When Ba3SrNb2O9 (P63/mmc) (-0.75% biaxial strain in the (0001) plane) is calculated with GGA-PBE, the volume is 16.9 Å³ per atom. In experiments on unstrained Ba3SrNb2O9 (P63/mmc), the volume is 16.33 Å³/atom (diffraction).
We ran r²SCAN+rVV10 on a nanosheet of PtS2Se2V and found that its density of states within about 0.2 eV of the Fermi level is 0.339 states/eV per atom, its spin polarisation near the Fermi level is 76.43 % and its largest spin moment on one atom is 1.347 μB.
When hexagonal GdH3O3 (P63/m) (+1% biaxial strain parallel to (0001)) is calculated with GGA-PBE, the lattice constant a is 6.479 Å, the lattice constant c is 3.597 Å, the density is 5.289 g/cm³, the mean distance to the nearest neighbour is 1.186 Å, the shortest distance from Gd to its first shell of neighbours is 2.460 Å and the longest distance from Gd to its first shell of neighbours is 2.812 Å. Measurements on unstrained GdH3O3 (P63/m) find a = 6.345, c = 3.63 Å and a density of 5.56 g/cm³.
When hexagonal close-packed Nb is calculated with GGA-PBE, the lowest optical phonon at the zone centre (negative if imaginary) is -72.64 cm⁻¹.
When monoclinic GeN8Si2Sn3 (Pm) (+0.75% biaxial strain parallel to (100)) is calculated with r²SCAN, the lattice constant a is 8.118 Å, the lattice constant b is 3.198 Å, the lattice constant c is 8.406 Å, the density is 5.202 g/cm³, the mean distance to the nearest neighbour is 1.844 Å and the shortest distance from Ge to its first shell of neighbours is 1.830 Å.
When monoclinic C2CsLuO6 (C2/c) (uniaxial strain ε = -2% along [100]) is calculated with PET-OMat-S (machine-learned potential), the volume is 15.7 Å³ per atom.
When trigonal CoCuIn (P3m1) (-0.5% biaxial strain parallel to (0001)) is calculated with MACE-MPA-0 (machine-learned potential), the energy relative to the unstrained cell is 0.603 meV/atom and the mean in-plane stress, positive in tension is -1.353 GPa.
We ran GGA-PBE on tetragonal Ba4O15PbSn5 (P4/mmm) and found that its electron effective mass is 0.16 electron masses.
When zinc-blende CdTe (F-43m) (-0.5% uniaxial strain along [111]) is calculated with GGA-PBEsol, the energy relative to the unstrained cell is 0.189 meV/atom and the uniaxial stress, positive in tension is -0.252 GPa.
We ran PBE+D3(BJ) on TaNbW2S8 (Pmm2) and found that its longest distance from Nb to its first shell of neighbours is 2.465 Å.
When wurtzite BeO (P63mc) (+0.5% biaxial strain parallel to (0001)) is calculated with GW (G₀W₀@PBEsol), the theoretical band gap is 10.25 eV. Experimentally, unstrained BeO (P63mc) has a band gap of 10.6 eV.
When orthorhombic Al2Ga3N2Sb3 (Imm2) is calculated with GGA-PBE, the theoretical band gap is 0.00 eV.
When rhombohedral C2SiW (R3m) (uniaxial strain ε = +1.5% along [0001]) is calculated with GGA-PBEsol, the theoretical band gap is 0.00 eV.
We ran GGA-PBE on monoclinic C10HfSi8Zr (Cm) and found that its formation energy is -0.14 eV per atom.
We ran PBEsol+D3 on a nanosheet of BiInSe3 (strained +3% along both in-plane axes) (remark: doubtful) and found that its electron affinity is 4.97 eV.
We ran GGA-PBE on rhombohedral Li3STe3V (R3m) (remark: without LO-TO splitting) and found that its highest zone-center phonon is 472 cm⁻¹.